Simulation summary

* Sr₂Ba₂O₃ [Cmm2, orthorhombic]: DFT-LDA highest Γ-point phonon frequency of the simulation cell 367.0 cm^-1
* Al₄GaInN₃P₃ [Cm, monoclinic]: PET-MAD-S 1.6 (machine-learned potential) bulk modulus B_0 119 GPa
* CdHgZnTe3 [P3m1]: GGA-PBEsol bulk modulus B_0 44 GPa
* TlSrLiCl₆ [P312, trigonal]: r2SCAN+D4 mean atomic volume 27 Å3/atom
* In₂S₃ [C2/m, monoclinic]: GGA-PBEsol mean atomic volume 23 Å3/atom; vs lab value: In2S3 (R-3c): volume = 21.83 Å³/atom (diffraction)
* B3 MgTe, biaxially strained by +1.6% in the (001) plane: optB88-vdW total energy per atom referenced to zero strain 1.965 meV/atom, average in-plane stress (tensile positive) 0.577 GPa
* Pd₄Ni₂Mg₃Sb₃ [Imm2, orthorhombic]: GGA-PBEsol density of states within about 0.4 eV of the Fermi energy 0.385 states/eV per atom, G_Hill 30.13 GPa, E_Hill 83.47 GPa, highest Γ-point phonon frequency of the simulation cell 270.0 cm^-1, E_mix (ref. MgPd₂Sb and MgNi₂Sb, both Fm-3m) 21.98 meV/atom, VRH Poisson's ratio 0.385
* Mo₃WTa [I4mm, tetragonal]: HSE mean atomic volume 16 Å3/atom
* SnSi3 [Cm]: PET-OMat-S (machine-learned potential) mean atomic volume 24 Å3/atom
* cubic MgO₂, biaxially strained by -0.5% in the (001) plane: r²SCAN (remark: without LO-TO splitting) highest phonon wavenumber at q = 0 (without LO–TO splitting) 913 cm^-1
* CoCu [Pm-3m]: r2SCAN+rVV10 total magnetic moment per atom 0.9 μB per atom
* IrNaCs₂Cl₆ [Fm-3m, cubic], under uniaxial strain of +0.8% in the [110] direction: r2SCANh calculated lowest direct band-gap energy E_dir 2.819 eV
* BiZrSe [C2/m, monoclinic]: DFT-LDA mean atomic volume 24 Å3/atom
* Pt₃Mg₅ [Cmmm, orthorhombic]: PET-OMat-S (machine-learned potential) G_Hill 35.06 GPa, E_Hill 93.23 GPa, VRH Poisson's ratio 0.330, aggregate compressional wave velocity V_P 3.985 km s⁻¹, isotropic aggregate V_S 2.009 km s⁻¹, Θ_D (elastic) 261.4 K
* HgRuSrH₆ [R3m, rhombohedral]: PBE0 calculated lowest direct band-gap energy E_dir 4.012 eV, G_Hill 19.74 GPa, E_Hill 51.32 GPa, elastic tensor component C11 104.7 GPa, elastic tensor component C12 37.43 GPa, elastic tensor component C13 21.38 GPa
* ordered Mg₀.₈Zn₀.₂S [R3m, rhombohedral]: HSE unit cell dimension a 3.968 angstrom, c lattice constant 48.69 angstrom, D_calc 2.422 g/cm^3, average nearest-neighbor distance ⟨d_NN⟩ 2.418 angstrom